AgCrS2 in No. 160 / DFT-r2SCAN / ρ_calc 5.08 g/cm^3 / cohesive energy E_c 3.79 eV per atom
GaInN2 in No. 33 / DFT-r2SCAN / magnetic moment 0.00 μB/atom
Cu2La4Pd5 in No. 10 / DFT-r2SCAN / calculated band gap 0.00 eV
As2LuNi4 in No. 136 / DFT-r2SCAN / average volume per atom 13.5 A^3/atom
CuNiSc in No. 63, (0 2 1) surface plane, no spin / DFT-r2SCAN / electron work function 3.35 eV
BaCu2Se2 in No. 62 / DFT-HSE06 / calculated band gap 1.73 eV [observed: band gap 1.8 eV (powder, 295 K, diffuse reflectance)]
LaNb2Ge2 in I4/mmm / DFT-r2SCAN / average volume per atom 20.9 A^3/atom
As3RbSn3 in No. 62 / DFT-HSE06 / ΔH_f -0.28 eV per atom
K2Se3 in No. 36, start: r²SCAN / G0W0 from r2SCAN / lowest direct r2SCAN+G0W0 bandgap 2.08 eV / difference between the direct and fundamental band gaps (G0W0 from r2SCAN) 0.08 eV
Ag8CrHg7Sb8Se16 in No. 1 / DFT-HSE06 / calculated min. direct gap 0.40 eV
Mg4Cd11SnTe16 in I-42m / HSEsol / ΔH_f -0.61 eV per atom
Ca2CoSi2O7 in P-421m / harmonic phonons (r2SCAN+U, with PBEsol+U's Born charges) / lowest q = 0 optical phonon wavenumber at the r2SCAN+U level (negative for an unstable mode) 47 cm^-1 / ω_max(Γ) (r2SCAN+U, no LO-TO splitting) 1028 cm^-1 / lowest phonon frequency at cell-doubling wave vectors (r2SCAN+U, negative if imaginary) -29 cm^-1 / lowest phonon frequency ω_min in r2SCAN+U (negative if imaginary, otherwise set to 0) -29 cm^-1 / highest r2SCAN+U phonon frequency 1083 cm^-1
O3Sn2Sr in No. 54 / DD-r2SCANH with spin-orbit coupling / calculated band gap 3.61 eV
perovskite GaO3Y, (1 0 0) surface plane / DFT-r2SCAN (remark: about 0.7 eV less on a face of like energy) / electron affinity (semilocal DFT) 2.22 eV / ionization potential (semilocal DFT) 7.04 eV
HgTe in No. 154, Cd interstitial defect (Cd_i) / the study of a defect in DD-RSH-CAM (with r2SCAN+rVV10's lattice and size correction) / DD-RSH-CAM donor ionization energy 0.03 eV / deepest defect level from the nearest band edge (DD-RSH-CAM) 0.03 eV
LuBi3O6 in R-3 / r2SCANh / calculated min. direct gap 3.59 eV / ρ_calc 8.81 g/cm^3 / energy relative to competing phases 74 meV per atom
YNi6Ge4 in R-3m, (10-17) surface / DFT-r2SCAN / surface formation energy 1.08 J/m^2
Cu2HfIn in No. 225 / DFT-r2SCAN / magnetic moment 0.00 μB/atom
NiSi2Tm in No. 63, neutral Ni monovacancy (V_Ni), Ni-rich / DFT-r2SCAN / energy of formation 2.11 eV
Bi3Ni in No. 62, (0 0 1) surface plane, no spin / r2SCAN+rVV10 / surface formation energy 0.31 J/m^2
Pd6Si in No. 63 / DFT-r2SCAN / ρ_calc 10.71 g/cm^3 / energy relative to competing phases 44 meV per atom / cohesive energy E_c 4.49 eV per atom / density of states at the Fermi energy 0.45 per eV per atom
AlC2V3 in No. 194 / DFT-r2SCAN / bulk elastic modulus 211 GPa
MnNbSe5 in No. 11 / DFT-r2SCAN / ρ_calc 5.58 g/cm^3 / energy relative to competing phases 2 meV per atom / cohesive energy E_c 3.92 eV per atom / density of states at the Fermi energy 0.26 per eV per atom
B24InRu15 in No. 156 / DFT-r2SCAN / modulus of rigidity 163 GPa / elastic modulus 414 GPa
Ni15PdAl4 in P4/mmm / DFT-r2SCAN / bulk elastic modulus 202 GPa
Sc2RhGa in P4/mmm / r2SCAN+rVV10 / bulk elastic modulus 113 GPa
La17O36Sc6Sr in No. 1 / DFT-HSE06 (remark: the magnetic order is undecided) / magnetic moment 0.02 μB/atom
GeMnV6 in No. 200 / DFT-r2SCAN / bulk elastic modulus 166 GPa
InAl31N32 in P-43m / DFT-HSE06 / calculated band gap 4.50 eV
AsAuI in No. 2 / r2SCAN+rVV10 / average volume per atom 30.2 A^3/atom
CsS3YZn in No. 63 / r2SCAN+rVV10 / average volume per atom 26.7 A^3/atom
O4SrU in No. 166 / DFT-r2SCAN / magnetic moment 0.00 μB/atom